DFT results

hexagonal tungsten carbide (space group P-6m2); r2SCAN+rVV10; density: 15.69 g/cm³; energy above competing phases: -190 meV/atom; cohesive energy: 8.26 eV/atom; states at Fermi level: 0.14 per eV per atom; vs observed: density 15.72 g/cm³ (hexagonal), cohesive energy 376 kcal/mol, or 8.15 eV per atom
B2 OsAl, (221)-oriented surface; r2SCAN meta-GGA; work function: 4.9 eV
CsCl-type ScAl; r2SCAN meta-GGA; theoretical band gap: 0.0 eV
tetragonal KLaS4 (space group P4/nbm); the study of doping limits (r2SCAN+rVV10, against HSE06's band edges); n-type doping limit below the conduction-band bottom: 1.12 eV; p-type doping limit above the valence-band top: -0.40 eV; lower doping limit: -0.40 eV
K2Ta4O11 (space group R-3c); r2SCAN meta-GGA; bulk modulus: 189 GPa
eta-MgZn2 (space group P6_3/mmc); r2SCAN meta-GGA; formation energy: -0.2 eV/atom; vs observed: formation enthalpy -32.7 kJ/mol (298 K, tin solution calorimetry)
rock-salt lanthanum antimonide, (100)-oriented surface; r2SCAN meta-GGA; work function: 3.9 eV
orthorhombic Ca2AlF7 (space group Pnma); r2SCAN meta-GGA; shear modulus: 21 GPa; Young's modulus: 58 GPa
monoclinic K2BeO2 (space group P2_1/c); an optimally tuned hybrid (PBE-based); theoretical excess of the least direct gap over the band gap, by the optimally tuned hybrid: 0.16 eV; tuned share of exact exchange at short range: 31.6 %; spread of the Wannier function that it's tuned on: 1.72 Å²
orthorhombic Ba2Pd5Sn3 (space group Ibam); r2SCAN meta-GGA; density: 8.21 g/cm³; energy above competing phases: 39 meV/atom; cohesive energy: 4.12 eV/atom; states at Fermi level: 0.49 per eV per atom
wurtzite beryllium selenide; r2SCAN+rVV10; net magnetic moment: 0.0 μB/atom
triclinic Bi8OsSb3S16Br4 (space group P-1); r2SCANh (remark: the magnetic order is undecided); net magnetic moment: 0.0 μB/atom
trigonal Ba5Nb4O15 (space group P-3m1); G0W0 from r2SCAN; theoretical band gap by G0W0: 4.50 eV; vs observed: band gap 3.8 eV
Zr3Mn2Ni4 (space group P-1), (001) surface; r2SCAN meta-GGA; surface energy: 2.0 J/m2
cubic La4Sb3 (space group I-43d); DFT (PBEsol); formation energy: -1.1 eV/atom; vs observed: formation enthalpy -832.1 kJ/mol (300 K, direct-reaction isoperibol calorimetry)
cubic Mo3Al2N (space group P4_132); r2SCAN meta-GGA; volume: 13 Å³/atom
orthorhombic Zr3BeO (space group Cmcm), (130)-oriented surface; r2SCAN meta-GGA; surface energy: 1.7 J/m2
HfZrO4 (space group P21/c), interstitial B; r2SCAN meta-GGA; binding energy of one added B atom: -4.73 eV; volume that one added B atom takes up: 6.0 Å³; change of the cell's net moment with one B atom added: 1 μB
orthorhombic MgGa2SnN4 (space group Pmn2_1); r2SCAN+rVV10; volume: 13 Å³/atom
trigonal Zn2V3O8 (space group P31c); r2SCAN+U; density: 4.98 g/cm³; energy above competing phases: 28 meV/atom
tetragonal Ag2MgSiS4 (space group I-4); r2SCAN meta-GGA; density: 3.80 g/cm³; energy above competing phases: 5 meV/atom; cohesive energy: 3.77 eV/atom
Sr4ZrN4 (space group P-1); HSE06 hybrid DFT; formation energy: -0.9 eV/atom
orthorhombic SrBi2Nb2O9 (strontium bismuth niobate) (space group Cmc2_1); HSE06 hybrid DFT; formation energy: -2.3 eV/atom
orthorhombic BaPt2Al5 (space group Immm), (001)-oriented surface; RPBE; adsorption energy of O by RPBE: -1.695 eV